According to vdW-DF2, a sheet of SnSSe (+0.75% uniaxial strain in its plane, at right angles to a shortest lattice vector) (remark: doubtful) has an electron affinity of 6.17 eV.
According to PET-OMat-S (machine-learned potential), AlBNAs [R3m] has an elastic constant C44 of 69.48 GPa.
At the r2SCAN meta-GGA level, Ba2TiVO6 [P4/mmm] shows a density of 6.239 g/cm³, a mean distance to the nearest neighbour of 2.141 Å, a lattice constant a of 3.957 Å, a lattice constant c of 7.980 Å and a mean distance from the Ba site to its 12 nearest neighbours of 2.806 Å.
According to GFN1-xTB (tight binding), Al4PAs2Sb [Pm] (-2.25% biaxial strain in the (010) plane, other dimensions held) has an energy relative to the unstrained cell of 11.56 meV/atom and a mean in-plane stress, positive in tension of -3.633 GPa.
At the DFT (PBE) level, perovskite potassium nickel trifluoride (+3% biaxial strain in the (001) plane, other dimensions held) shows a highest zone-centre vibration of the computed cell of 418.9 cm⁻¹, a largest spin moment on one atom of 1.572 μB, an energy relative to the unstrained cell of 12.21 meV/atom and a mean in-plane stress, positive in tension of 4.498 GPa. As measured, unstrained KNiF3 (cubic, Pm-3m) has an ordered moment of 2.2 μB (for Ni, 4.2 K).
According to DFT (PBE), CuInAl4S8 [R3m] (-1% biaxial strain in the (11-20) plane) has an energy relative to the unstrained cell of 2.034 meV/atom and a mean in-plane stress, positive in tension of -1.665 GPa.
At the DFT (PBEsol) level, Ta3VO10 [Pm] (remark: doubtful) shows an electron effective mass of 1.53 m_e.
At the DFT (PBEsol) level, ZrTi3N4 [R-3m] (+1.6% biaxial strain in the (0001) plane, other dimensions held) shows a density of states within about 0.2 eV of the Fermi level of 0.409 states/eV per atom, an energy relative to the unstrained cell of 9.775 meV/atom and a mean in-plane stress, positive in tension of 9.802 GPa.
At the RPBE level, ZrVWC2 [R3m] (remark: doubtful: it includes the strain energy of another functional's geometry) shows a formation energy of -0.39 eV/atom.
According to DFT (PBE), WSSe [P-6m2] (+4.5% biaxial strain in the (0001) plane, other dimensions held) has a calculated smallest direct gap of 1.060 eV. Experimentally, WSSe (alloy, P63/mmc) has an optical gap of 1.77 eV (1 layer, micro-photoluminescence peak).
At the PET-OMat-S (machine-learned potential) level, Li4RhH4 [I4/m] shows a volume of 8.8 Å³/atom. In experiments on it, the volume is 9.18 Å³/atom (diffraction).
At the DFT (PBEsol) level, Pb2SnTiO6 [P4/mmm] shows a lowest optical phonon at the zone centre (negative if imaginary) of -168.8 cm⁻¹.
According to PBE+D3(BJ), Ag2Bi [P6/mmm] (remark: without LO-TO splitting) has a highest zone-center phonon of 137 cm-1.
At the PW91 level, cinnabar mercury telluride [P3_121] (at 4 GPa) shows a lowest optical phonon at the zone centre (negative if imaginary) of 50.61 cm⁻¹.
At the r2SCAN meta-GGA level, Pt3NiAl4 [R3] (+1% biaxial strain in the (0001) plane, other dimensions held) (remark: without LO-TO splitting) shows a highest zone-center phonon of 356 cm-1.
At the HSE06@PBE level, wurtzite InP [P63mc] (at 1 GPa) shows a calculated band gap of 1.24 eV. In experiments on InP (P63mc), the band gap is 1.42 eV (nanostructure, 300 K, photoluminescence).